| compound | symmetry | case | measured | method | remark | result |
|---|---|---|---|---|---|---|
| Mn-Fe-Co compound Mn2Fe2Co | R-3m, rhombohedral | (10-11)-oriented surface, 8.4 Å thick | - | DFT (PBEsol) | doubtful | electron work function 4.41 eV |
| In4NP3 | Amm2, orthorhombic | neutral In vacancy (VIn) (next to 4 P), 32-atom host supercell, chemical potentials taken from the elemental phases | - | PET-OMat-S (machine-learned potential) | - | energy of formation 1.56 eV |
| zinc silicate-V | Imma, orthorhombic | Sn at the Si position (SnSi), 1-in-4 replacement | undoped Zn2SiO4 (willemite, R-3): band gap = 5.4 eV | hybrid DFT (HSE06) | - | computed widest band gap in the vicinity of the Fermi level 3.324 eV; computed E_gap (HOMO-LUMO) 3.324 eV |
| ordered LaRh2Ge1.5Si0.5 | P-4m2, tetragonal | neutral Ge-on-Rh antisite defect (GeRh) (site 1 of 3), 40-atom host supercell | - | DFT (PBEsol) | - | near-Fermi-level density of states (DOS, window half-width ≈ 0.4 eV) 0.622 states/eV per atom |
| V-Cu-Ga compound V2CuGa | P21/m, monoclinic | (010)-oriented surface, 9.4 Å thick | - | HISS | - | near-Fermi-level density of states (DOS, window half-width ≈ 0.2 eV) 0.365 states/eV per atom |
| PbBi2Po4 | R-3m, rhombohedral | ultrathin sheet, layer number N = 1 | - | rVV10 | - | electron affinity (EA) 4.61 eV |
| wurtzite gallium phosphide(11-20) | P63mc, hexagonal | 3.8 Å thick | GaP (cubic, F-43m): electron affinity = 4 eV | HSE06@PBE | - | electron affinity (EA) 3.52 eV |
| B20 nickel monosilicide | - | Co at the Ni position (CoNi), 6.25% Co substitution | - | hybrid DFT (HSE06) | - | near-Fermi-level density of states (DOS, window half-width ≈ 0.4 eV) 0.231 states/eV per atom |
| lutetium pyrosilicate (Lu2Si2O7) | P41212, tetragonal | neutral O vacancy (VO) (site 2 of 4), 44-atom host supercell | undoped Lu2Si2O7 (C2/m): optical gap = 7.15 eV (10 K, exciton peak in synchrotron VUV luminescence excitation) | HSEsol | - | computed widest band gap in the vicinity of the Fermi level 3.960 eV; computed E_gap (HOMO-LUMO) 3.960 eV |
| LuInSc2Tl4Se8 | C2/m, monoclinic | - | - | PET-OMat-S (machine-learned potential) | - | incompressibility 41 GPa |
| Ru-Co compound Ru7Co3 | P-6m2, hexagonal | - | - | DFT (LDA) | doubtful: it includes the strain energy of another functional's geometry | formation enthalpy 0.09 eV atom⁻¹ |
| calcium platinum bismuth oxide (Ca4PtBiO) | I4mm, tetragonal | N at the O position (NO), 1-in-5 replacement | - | HSE03 | - | near-Fermi-level density of states (DOS, window half-width ≈ 0.4 eV) 0.281 states/eV per atom |